When the (100) surface of MnAl3 (P42/mnm) (12.4 Å film) is calculated with PBEsol, the computed bandgap energy is 0.00 eV. When bulk MnAl3 (phase not stated) is measured, the band gap is 0 eV (metallic, no gap).

When the (100) surface plane of barium trisulfide (No. 41) (13.7 Å thick film) is calculated with LDA, the computed bandgap energy is 1.01 eV. Measurements on BaS3 (P-421m) find an optical gap of 2.6 eV (give or take 0.1, at room temperature, from a Tauc plot of transmittance, on a polycrystalline film).

When a (001)-oriented film of Pd₈Al (t ≈ 8 Å, outermost Al atoms replaced with In) is calculated with r2SCAN, the computed bandgap energy is 0.00 eV.

When the (001) surface plane of AgBS₂ (No. 15) (11.6 Å thick film) is calculated with HSE06, the computed bandgap energy is 3.31 eV.

When ScCrO₄ (No. 141) is calculated with HSE06 (remark: doubtful), the computed bandgap energy is 1.18 eV.

When Sr₂Ni₃ (No. 164) is calculated with HSE03, the computed bandgap energy is 0.00 eV.

When Ti₂Pd₂Sn (No. 166) is calculated with HSE06, the computed bandgap energy is 0.00 eV.

When the (010) surface plane of Mg₂Cd₃STe₄ (No. 8) (9.0 Å thick film) is calculated with HSE06, the computed bandgap energy is 2.66 eV.

We ran LDA on a (10-10) film of MgYTl (about 13 Å thick) and found that its computed bandgap energy is 0.00 eV.

We ran r2SCAN on Mn4AlC2As (P-6m2) and found that its computed bandgap energy is 0.00 eV.

When SrCa2In2As4 (C2/m) is calculated with M06-2X, the computed bandgap energy is 3.09 eV.

We ran r2SCAN on an ultrathin sheet of HMnCl₃ (No. 2) (1L) (remark: not the ground state) and found that its computed bandgap energy is 2.89 eV.